Calculated properties

DFT-r2SCAN gives the (110) surface of LiPdH in P4/mmm (21.4 Å film) a calculated energy gap of 0.0 eV.
DFT-HSE06 gives Sn at the Ga position in Nb₄GaC₂P in P6̄m2 (1/4 substitution) a DOS within ~0.4 eV of E_F of 0.323 states/eV per atom.
DFT-HSE06 predicts that neutral antisite Cd on the Pb sublattice (site 6 of 6) in Pb₆Cd₂SeTe₇ in Pm (32-site supercell, all Δμ = 0 relative to the elemental phases) (remark: doubtful: it includes the strain energy of another functional's geometry) has an energy of formation of 0.2 eV.
vdW-DF3-opt1 gives a neutral Hf-on-Rh antisite in MgHfRh4Zn2 in P4/mmm (32-atom cell, from the pure elements) an energy of formation of 1.5 eV.
DFT-r2SCAN gives the (100) surface plane of MnFeCoNi intermetallic in I4̄m2 (d_slab = 3.5 Å) a DOS within ~0.2 eV of E_F of 0.857 states/eV per atom, a spin polarization near the Fermi level of -70.80 % and a maximum site-projected spin moment of 4.046 Bohr magnetons.
DFT-HSE06 predicts that the (110) surface of NaLi2Sb in Fm-3m (12.0 Å film) has a surface energy of 0.5 J m-2.
DFT-PBEsol predicts that Sc₄As₂PSe in P4/mmm has an incompressibility of 97 GPa.
optB88-vdW predicts that the (001) surface plane of barium cadmium oxide (BaCdO₂) in Pnma (d_slab = 17.9 Å) has an electron affinity of 3.8 eV.
vdW-DF3-opt2 gives the (112̄0) surface plane of aluminum boride (AlB₂) in P6/mmm (d_slab = 6.0 Å) a vacuum work function of 4.9 eV.
DFT-PBEsol predicts that MnFe₂PtNi₂ intermetallic in Pm has a DOS within ~0.4 eV of E_F of 0.946 states/eV per atom, a spin polarization near the Fermi level of -11.86 %, a G_H of 91.20 GPa, an aggregate Young's modulus Y (VRH) of 234.4 GPa, a maximum site-projected spin moment of 3.225 Bohr magnetons and a Poisson's ratio from the Hill-averaged bulk and shear moduli of 0.285.
DFT (LDA) gives BaSr2Fe2SnO9 in P-3m1 (remark: doubtful: it includes the strain energy of another functional's geometry) a ΔE_f of -2.4 eV atom⁻¹.
DFT-PBEsol gives the neutral Mg vacancy in MgY₂Cu₂ intermetallic in P4/mbm (periodic cell with 30 atoms) a DOS within ~0.4 eV of E_F of 0.856 states/eV per atom.
DFT-r2SCAN gives magnesium lead phosphide (MgPbP₂) in I4̄2d a harmonic average of the effective mass of holes over crystal directions of 0.214 m₀, a G_H of 25.27 GPa, an aggregate Young's modulus Y (VRH) of 65.72 GPa, an elastic constant C11 of 74.77 GPa, an elastic constant C12 of 44.32 GPa and an elastic constant C13 of 44.54 GPa.
RS-DDH predicts that GeS₂ in P4₂/nmc has a calculated energy gap of 2.5 eV. Experimentally, GeS2 (phase not stated) has a band gap of 3.4 eV.
DFT-HSE06 gives CaNiAl intermetallic in Pbcm a DOS within ~0.4 eV of E_F of 0.380 states/eV per atom.
DFT-PBEsol gives a (112̄0)-oriented film of gadolinium copper oxide (GdCuO₂) (thickness t ≈ 7 Å (ordered-cell indices), La substitution at the outermost Gd sites) a magnetic moment of 0.9 Bohr magnetons per atom.
DFT-r2SCAN gives Ge at the As position in AsOF in P2₁/c (1/8 substitution) a total magnetization of the cell of 1 Bohr magnetons and a maximum site-projected spin moment of 0.163 Bohr magnetons.
DFT-HSE06 predicts that Al substituting for Ga (site 5 of 8) in Ga8P2As5Sb in Pm (1 in 16) has a calculated maximum gap around the Fermi energy of 0.876 eV and a calculated gap between the highest occupied and lowest unoccupied levels of 0.876 eV.
SG4 predicts that AlB2-type YB₂ in P6/mmm (remark: doubtful: it includes the strain energy of another functional's geometry) has a ΔE_f of -0.6 eV atom⁻¹.
DD-r2SCANH predicts that neutral antisite Bi on the La sublattice in rubidium lanthanum bismuth sulfide (Rb₂LaBiS₄) in P2/m (periodic cell with 32 atoms) has a calculated maximum gap around the Fermi energy of 3.092 eV and a calculated gap between the highest occupied and lowest unoccupied levels of 3.092 eV.
BEEF-vdW gives a (101)-oriented film of barium cobalt nitride (BaCo₂N₂) (thickness t ≈ 8 Å (ordered-cell indices), Fe substitution at the outermost Co sites) (remark: doubtful) a magnetic moment of 0.1 Bohr magnetons per atom.
rev-vdW-DF2 predicts that Nb₂CSe₂ in R3̄m has a DOS within ~0.2 eV of E_F of 0.219 states/eV per atom, a G_H of 37.13 GPa, an aggregate Young's modulus Y (VRH) of 93.42 GPa, an elastic constant C11 of 247.5 GPa, an elastic constant C12 of 49.47 GPa and an elastic constant C13 of 22.16 GPa.
DFT-PBEsol gives triclinic BiNbO₄ a calculated maximum gap around the Fermi energy of 2.522 eV and a calculated gap between the highest occupied and lowest unoccupied levels of 2.522 eV. Experiment gives it a band gap of 3.36 eV (powder, diffuse reflectance).
DFT-PBEsol gives RuSnPb intermetallic in Ima2 a DOS within ~0.4 eV of E_F of 0.764 states/eV per atom, a G_H of 56.92 GPa, an aggregate Young's modulus Y (VRH) of 147.4 GPa, a highest Γ-point phonon frequency of the simulation cell of 206.7 cm^-1, a mixing enthalpy with respect to I4/mcm RuSn₂ and I4/mcm RuPb₂ of 16.16 meV/atom and a Poisson's ratio from the Hill-averaged bulk and shear moduli of 0.295.
vdW-DF3-opt1 gives the (100) surface of Sc4Ge2O in I4/mmm (10.3 Å film) a calculated energy gap of 0.0 eV.
DFT-HSE06 gives neutral antisite Ca on the Ir sublattice in CaMg₄Ir intermetallic in Pmma (periodic cell with 24 atoms) a DOS within ~0.4 eV of E_F of 0.472 states/eV per atom.
PET-OMat-S (machine-learned potential) gives the (010) surface plane of indium aluminum antimonide (In₂AlSb₃) in Imm2 (d_slab = 6.8 Å) a surface energy of 0.4 J m-2.
DFT-PBEsol predicts that a (001)-oriented film of SrPd₄Bi₂ intermetallic (thickness t ≈ 11 Å (ordered-cell indices), As substitution at the outermost Bi sites) has a nearest-neighbor distance averaged over all atoms of 2.666 Å, a thickness t measured between outermost atomic centres of 8.971 Å and a minimum distance d_min from a substitution site to any atom in the rest of the slab of 2.511 Å.
DFT-r2SCAN predicts that Sc at the Ti position in Ti₃Ni₂Au₃ intermetallic in P6̄2m (1/9 substitution) has a lattice parameter a of 6.769 Å, a unit-cell edge length c of 3.096 Å, a mean dopant–neighbour distance over the 12 closest atoms of 2.886 Å and a relative change in volume per atom of 1.317 %.
DFT-r2SCAN predicts that neutral antisite Sb on the Lu sublattice in LuSb₂O₄Cl in P4/mmm (32-site supercell, all Δμ = 0 relative to the elemental phases) has an energy of formation of 8.0 eV.
r2SCAN+rVV10 predicts that the (110) surface plane of FePd₈ intermetallic in I4/mmm (d_slab = 11.6 Å) (remark: doubtful: it includes the strain energy of another functional's geometry) has a surface energy of 2.0 J m-2.
DFT-HSE06 gives Sc₄Ge₂Sb in I4̄2d a DOS within ~0.4 eV of E_F of 0.651 states/eV per atom.